{"compound": "NbNaS2", "space_group": "P-6m2, no. 187", "method": "r²SCAN", "atomic volume [Å³/atom]": 18.0, "experimental value": "NbNaS2 (P63/mmc): volume = 17.81 Å³/atom (diffraction)"}
{"compound": "AlNi4Y2Si3", "space_group": "P-4m2, no. 115", "system": "+1.6% biaxial strain in the (001) plane", "method": "PET-OMat-S (machine-learned potential)", "atomic volume [Å³/atom]": 15.4}
{"compound": "C15 Os2U", "method": "GGA-PBEsol", "atomic volume [Å³/atom]": 17.2, "experimental value": "volume = 17.68 Å³/atom (diffraction)"}
{"compound": "Pb4ZnSeTe4", "space_group": "Imm2, no. 44", "method": "PET-OMat-S (machine-learned potential)", "atomic volume [Å³/atom]": 42.7}
{"compound": "KCNSe", "space_group": "Pbcm", "method": "GGA-PBEsol", "atomic volume [Å³/atom]": 22.1}
{"compound": "AuRhS2", "space_group": "P2/c", "method": "r²SCAN", "atomic volume [Å³/atom]": 18.5}
{"compound": "GaRuMn2N", "space_group": "P4/mmm, no. 123", "method": "rMS-RPBEl", "atomic volume [Å³/atom]": 12.1}
{"compound": "NiPt", "space_group": "R-3m, no. 166", "system": "spins alternating (10-11) planes", "method": "GGA-PBEsol", "atomic volume [Å³/atom]": 12.9}
{"compound": "orthorhombic AgCNS", "system": "-2% uniaxial strain along [001]", "method": "GGA-PBEsol", "atomic volume [Å³/atom]": 19.4, "experimental value": "unstrained AgCNS (Pnnm): volume = 20.16 Å³/atom (diffraction)"}
{"compound": "ordered Mo1.5W1.5Si", "space_group": "R32, no. 155", "system": "-1% biaxial strain in the (0001) plane", "method": "r²SCAN", "atomic volume [Å³/atom]": 14.5}
{"compound": "Cu5PtCo", "space_group": "Cm, no. 8", "method": "PET-OMat-S (machine-learned potential)", "atomic volume [Å³/atom]": 12.4}
{"compound": "V2TaSi6", "space_group": "C222, no. 21", "system": "+3% biaxial strain in the (001) plane", "method": "GGA-PBEsol", "atomic volume [Å³/atom]": 13.8}